DFT results

Q: What does r2SCAN meta-GGA give for WMoO6 (P4/mmm) (at 7.5 GPa)?
A: The length of lattice vector a is 3.764 Å, the cell length c is 7.528 Å, the crystallographic density Dx is 5.849 g/cm3, the mean nearest-neighbour (NN) spacing is 1.880 Å, the minimum first-shell distance around W is 1.882 Å and the maximum first-shell bond length around tungsten is 1.888 Å.

Task: estimate the r2SCAN meta-GGA result for ZrTi6N7 (#12) (+0.8% equibiaxial strain in (001)).
Answer: length of lattice vector a 13.38 Å, cell length b 3.058 Å, cell length c 7.424 Å, crystallographic density Dx 5.631 g/cm3, mean nearest-neighbour (NN) spacing 2.113 Å and minimum first-shell distance around Ti 2.069 Å

Q: What does GGA-PBEsol give for Ca2VN3 (#15) (+0.75% equibiaxial strain in (001))?
A: The length of lattice vector a is 5.584 Å, the cell length b is 10.40 Å, the cell length c is 11.45 Å, the crystallographic density Dx is 3.462 g/cm3, the mean nearest-neighbour (NN) spacing is 1.989 Å and the minimum first-shell distance around V is 1.740 Å.
Experimentally, Ca2VN3 (C2/c) has a = 5.595, b = 10.41, c = 11.622 Å (powder, 293 K, diffraction, on the paper's own axes).

Q: What does GGA-PBEsol give for Zn4Se2STe (#6) (+1.5% equibiaxial strain in (010))?
A: The length of lattice vector a is 7.042 Å, the cell length b is 3.973 Å, the cell length c is 7.047 Å, the crystallographic density Dx is 5.170 g/cm3, the mean nearest-neighbour (NN) spacing is 2.425 Å and the minimum first-shell distance around S is 2.347 Å.

Task: estimate the GGA-PBEsol result for RbNaO (#129) (external pressure of 6 GPa).
Answer: length of lattice vector a 4.178 Å, cell length c 6.223 Å, crystallographic density Dx 3.804 g/cm3, mean nearest-neighbour (NN) spacing 2.281 Å, minimum first-shell distance around Na 2.106 Å and maximum first-shell bond length around sodium 2.106 Å

Task: estimate the GGA-PBE result for zinc-blende aluminum phosphide.
Answer: length of lattice vector a 5.506 Å, crystallographic density Dx 2.306 g/cm3, mean nearest-neighbour (NN) spacing 2.384 Å, minimum first-shell distance around Al 2.384 Å and maximum first-shell bond length around aluminum 2.384 Å
Experiment gives AlP (F-43m) a = 5.467 Å and a density of 2.4 g/cm³ (cubic, 300 K).

Q: What does GGA-PBEsol give for a freestanding sheet of TiBr3 (titanium tribromide)?
A: The length of lattice vector a is 6.221 Å, the cell length b is 10.93 Å, the mean nearest-neighbour (NN) spacing is 2.526 Å, the vertical height h between the lowest and highest atoms is 3.087 Å, the minimum first-shell distance around Br is 2.507 Å and the maximum first-shell bond length around bromine is 2.584 Å.

Task: estimate the GGA-PBEsol result for In3Ga3N4As2 (#156) (ε_[0001] = +1.5%, uniaxial).
Answer: length of lattice vector a 3.546 Å, cell length c 18.69 Å, crystallographic density Dx 6.197 g/cm3, mean nearest-neighbour (NN) spacing 2.162 Å, minimum first-shell distance around In 2.136 Å and maximum first-shell bond length around indium 2.211 Å

Task: estimate the PBE+U result for LiCoGaF6 (#150).
Answer: length of lattice vector a 8.700 Å and cell length c 4.629 Å

Q: What does GGA-PBEsol give for ordered In0.5Al0.5P (#115) (ε_[001] = +1%, uniaxial)?
A: The length of lattice vector a is 3.994 Å, the cell length c is 5.721 Å, the crystallographic density Dx is 3.706 g/cm3, the mean nearest-neighbour (NN) spacing is 2.423 Å, the minimum first-shell distance around Al is 2.387 Å and the maximum first-shell bond length around aluminum is 2.387 Å.

Q: What does GGA-PBE give for BaCaZr2O6 (#123)?
A: The length of lattice vector a is 5.924 Å, the cell length c is 4.183 Å, the crystallographic density Dx is 5.155 g/cm3 and the mean nearest-neighbour (NN) spacing is 2.264 Å.

Q: What does GGA-PBEsol give for ordered W0.25Mo0.75 (#10) (+1.5% equibiaxial strain in (001))?
A: The length of lattice vector a is 2.761 Å, the cell length b is 4.500 Å, the cell length c is 5.142 Å, the crystallographic density Dx is 12.47 g/cm3, the mean nearest-neighbour (NN) spacing is 2.685 Å and the minimum first-shell distance around Mo is 2.683 Å.

Q: What does GGA-PBE give for PtNi5 (P2/m)?
A: The length of lattice vector a is 4.391 Å, the cell length b is 2.606 Å, the cell length c is 6.215 Å, the crystallographic density Dx is 11.41 g/cm3, the mean nearest-neighbour (NN) spacing is 2.498 Å and the angle between the a and c axes of the conventional cell is 90.76 deg.

Q: What does GGA-PBEsol give for CdMg2ZnO4 (Amm2) (-1.2% biaxial strain in the (001) plane)?
A: The length of lattice vector a is 3.291 Å, the cell length b is 7.793 Å, the cell length c is 8.309 Å, the crystallographic density Dx is 4.526 g/cm3, the mean nearest-neighbour (NN) spacing is 1.978 Å and the minimum first-shell distance around Zn is 1.987 Å.

Q: What does GGA-PBEsol give for ordered Ge0.1Si0.9 (#160) (ε_[0001] = +0.8%, uniaxial)?
A: The length of lattice vector a is 3.854 Å, the cell length c is 47.60 Å, the crystallographic density Dx is 2.648 g/cm3, the mean nearest-neighbour (NN) spacing is 2.362 Å, the minimum first-shell distance around Ge is 2.378 Å and the maximum first-shell bond length around germanium is 2.411 Å.

Task: estimate the GGA-PBEsol result for ordered Al0.5Ga0.5N (#123) (ε_[110] = -0.5%, uniaxial).
Answer: length of lattice vector a 2.922 Å, cell length c 4.149 Å, crystallographic density Dx 5.845 g/cm3, mean nearest-neighbour (NN) spacing 2.060 Å, minimum first-shell distance around Al 2.060 Å and maximum first-shell bond length around aluminum 2.075 Å